Calculations on CdHg<sub>5</sub>SSe<sub>5</sub> (P3m1) with Stillinger-Weber (force field) yield a bulk elastic modulus of 53 GPa.
Calculations on Fe<sub>2</sub>Pd<sub>7</sub> (P-62m) (cell parameters taken from Fe<sub>2</sub>Ni<sub>7</sub>) with optPBE-vdW yield a computed energy gap of 0.0 eV.
Calculations on Fe<sub>3</sub>Si<sub>2</sub> (R-3m) (-2.25% (0001) biaxial strain) with PBEsol yield a DOS within ~0.2 eV of E<sub>F</sub> of 0.699 states/eV per atom, a spin polarization P close to the Fermi level of -49.88 %, a largest atomic spin magnetic moment of 1.570 μ_B and a ⟨σ<sub>∥</sub>⟩ (tension positive) of -12.44 GPa.
With SevenNet-l3i5 (machine-learned potential), we obtain for Ag5SbO4Te (P4/nmm) (remark: without LO-TO splitting) an ω<sub>max</sub>(Γ) of 662 cm⁻¹.
Calculations on Zr<sub>6</sub>AgAu (Pm-3) (cell parameters taken from Ti<sub>6</sub>AgAu) with PBEsol yield a computed energy gap of 0.0 eV.
Calculations on W2GaC (P63/mmc) with PBEsol yield a single-crystal elastic constant C33 of 340.3 GPa, a single-crystal elastic constant C44 of 145.7 GPa, a Poisson's ratio (Hill) of 0.303, a polycrystalline longitudinal elastic wave velocity v<sub>l</sub> of 5.004 km s⁻¹, a transverse elastic wave velocity in the polycrystal of 2.662 km s⁻¹ and a Θ<sub>D</sub> (elastic) of 376.0 K.
With PBEsol, we obtain for Ga<sub>3</sub>Al<sub>3</sub>Sb<sub>2</sub>PAs<sub>3</sub> (Cm) (uniaxial strain ∥ [100]: +1.5%) an average volume per atom of 24 Å3/atom.
Calculations on MoCo<sub>2</sub>Ni (I4/mmm) with MACE-MPA-0 (machine-learned potential) yield an average volume per atom of 12 Å3/atom.
With HSE06, we obtain for FeSc<sub>2</sub>Si<sub>2</sub> (Immm) an average volume per atom of 16 Å3/atom.
With r2SCAN+rVV10, we obtain for Ni<sub>2</sub>Pd<sub>2</sub>Au<sub>3</sub>In<sub>2</sub> (P-1) (43% unlike-species pairs, P-1 ordering) (remark: doubtful: it includes the strain energy of another functional's geometry) a ΔE vs. Cm order of -17.75 meV atom⁻¹.
Measurements on PbF4 (I4/mmm) find a formation enthalpy of -222.3 kcal/mol (single crystal, 298 K). Calculations on lead(IV) fluoride (C2/c) with r2SCAN+D3(BJ) yield a formation enthalpy of -2.1 eV atom⁻¹.
Calculations on Ta<sub>4</sub>RuCo<sub>7</sub> (P2/m) with PBEsol yield a unit cell dimension a of 4.770 Å, a b-axis length of 4.717 Å, a lattice constant c of 6.705 Å, a mass per unit volume of 13.62 g/cm³, a mean distance to the closest neighbouring atom of 2.473 Å and a lattice angle β of the conventional cell of 90.78 degrees.
In the lab, unstrained SiO2 (P1) shows a volume of 14.74 Å³/atom (diffraction). Calculations on SiO2 (P1) (+1% uniaxial strain along [100]) with HSE06 yield an average volume per atom of 17 Å3/atom.
Calculations on MgHg2Zn3Te6 (Pmm2) (at 2 GPa) with HSE06 yield an average volume per atom of 31 Å3/atom.
Calculations on Ni5AgSn2 (R3m) (at 2 GPa) with SevenNet-0 (machine-learned potential) yield an average volume per atom of 14 Å3/atom.
With r2SCAN, we obtain for Cs2LiCrF6 (P-3m1) a magnetic moment per atom of 0.3 μB/atom.
With r2SCAN+rVV10, we obtain for FePdSe<sub>4</sub> (P-1) (remark: doubtful: it includes the strain energy of another functional's geometry) a formation enthalpy of -0.3 eV atom⁻¹.
With PBEsol, we obtain for H<sub>4</sub>MnO<sub>2</sub>Cl<sub>2</sub> (C2/m) (remark: not the ground state; doubtful) a reciprocal of the direction-averaged inverse hole effective mass of 1.812 m₀.
With SevenNet-l3i5 (machine-learned potential), we obtain for Mg<sub>2</sub>RhCuO<sub>6</sub> (R3) an average volume per atom of 10 Å3/atom.
With LDA, we obtain for Mg2BeCd3Te6 (P3m1) (remark: doubtful: it includes the strain energy of another functional's geometry) a formation enthalpy of -0.5 eV atom⁻¹.
With LDA, we obtain for Pb2Mg2SSe3 (P4mm) an average volume per atom of 23 Å3/atom.
Calculations on V<sub>2</sub>W<sub>2</sub>C<sub>3</sub> (C2/m) (cell parameters taken from V<sub>2</sub>Cr<sub>2</sub>C<sub>3</sub>) with PBEsol yield a DOS within ~0.2 eV of E<sub>F</sub> of 0.504 states/eV per atom.
Calculations on Ca2TeF2 (P-3m1) with LDA (remark: doubtful) yield a reciprocal of the direction-averaged inverse hole effective mass of 0.549 m₀.
With LDA+SOC, we obtain for Sr<sub>2</sub>FePbO<sub>6</sub> (I4/m) (remark: not the ground state) a magnetic moment per atom of 0.3 μB/atom.